With optB88-vdW, we obtain for tantalum diselenide [Pa-3] a S-wave velocity of the polycrystalline material of 2.102 km/s and a θ_D from the mean sound velocity of 250.7 K. In experiments on TaSe2 (1T, commensurate CDW (star-of-David), triclinic AC stacking, P-1), the Debye temperature is 206 K (single crystal, calorimetric, specific heat).
Calculations on VO2F [P4/mmm] with DFT (PBEsol) yield a calculated band-gap energy of 0.00 eV.
Calculations on AlGaIn3Sb5 [Cm] with DFT (PBE) yield a formation energy of -0.13 eV atom⁻¹.
With r2SCAN meta-GGA, we obtain for GeC2O6 [C2] a formation energy of -1.19 eV atom⁻¹.
With MACE-MPA-0 (machine-learned potential), we obtain for TiNb3O8 [Cmmm] (uniaxial strain ∥ [010]: -4.5%) an E_strain of 25.20 meV atom⁻¹ and a σ (uniaxial, tension positive) of -14.42 GPa.
With PET-MAD-S 1.6 (machine-learned potential), we obtain for Ca4PBiO [I4mm] (+1% biaxial strain in the (100) plane, other dimensions held) (remark: without LO-TO splitting) an ω_max(Γ) of 380 1/cm.
Calculations on Co2SnSi [Imm2] with r2SCAN meta-GGA yield a DOS near E_F (about ±0.4 eV) of 0.557 states/eV per atom.
Calculations on TiSr2N2F2 [I4/mmm] with LAK yield a calculated lowest direct band-gap energy E_dir of 0.997 eV.
With mBJ, we obtain for ordered AlSe0.75S0.25 [P3m1] (in the unit cell of Ga4Se3S) a m_h* (harmonic average over directions) of 0.619 m0.
Calculations on ordered PbSe0.5Te0.5 [R-3m] (+1% (0001) biaxial strain) with DFT-LDA yield an average volume per atom of 29.7 Å³/atom.
Calculations on ordered Zr0.75Ti0.25N [P4/mmm] with DFT (PBE) yield a calculated band-gap energy of 0.00 eV.
Calculations on zinc metatitanate [Pm-3m] (at p = 8 GPa) with BLYP yield an average volume per atom of 11.1 Å³/atom.
With DFT (PBEsol), we obtain for Ca2SrF6 [P-3m1] (-2.4% (0001) biaxial strain) a strain along the (0001) plane normal of 2.420 %.
Calculations on Pb2AsNbO6 [Pmm2] with DFT (PBE) yield a m_h* (harmonic average over directions) of 0.272 m0.
With DFT-LDA, we obtain for ScBN2 [C2/m] an average volume per atom of 8.8 Å³/atom.
With r²SCAN+rVV10, we obtain for mackinawite (ferrous sulfide) [P4/nmm] a DOS near E_F (about ±0.2 eV) of 0.455 states/eV per atom and an average band velocity magnitude at E_F of 3.517 10⁵ m/s.
Calculations on ordered Ga0.2Al0.8Sb [Cm] with DFT (PBE) yield a calculated lowest direct band-gap energy E_dir of 0.891 eV. Experiment gives Ga0.2Al0.8Sb (alloy, F-43m) a band gap of 1.49 eV (300 K, cast ingot, p-type 8.6e17 to 2.8e18 cm-3, optical).
Calculations on Cs3BrI2 [C2/m] with PET-OMAD-S (machine-learned potential) yield an average volume per atom of 43.2 Å³/atom.
With PBE+D3(BJ), we obtain for Re2SSeTe2 [P3m1] a DOS near E_F (about ±0.2 eV) of 0.775 states/eV per atom.
With revPBE, we obtain for Ni3PdGe4 [Pm] a DOS near E_F (about ±0.2 eV) of 0.328 states/eV per atom.
With BLYP, we obtain for rock-salt TiN [Fm-3m] a formation energy of -1.68 eV atom⁻¹. In experiments on TiN (Fm-3m), the formation enthalpy is -338 kJ/mol, or -1.75 eV/atom (cubic, 298 K).
With r2SCAN meta-GGA, we obtain for TiSnS4 [Cmmm] (remark: doubtful: it includes the strain energy of another functional's geometry) a formation energy of -0.84 eV atom⁻¹.
With PET-OMat-S (machine-learned potential), we obtain for RhGe [F-43m] a structural energy difference relative to the Pm-3m form of 294.8 meV atom⁻¹.
With GFN1-xTB (tight binding), we obtain for a two-dimensional structure of zirconium(IV) sulfide (biaxial strain ε_∥ = +1.5%) a softest optical mode frequency at q = 0 (negative if unstable) of 151.2 1/cm.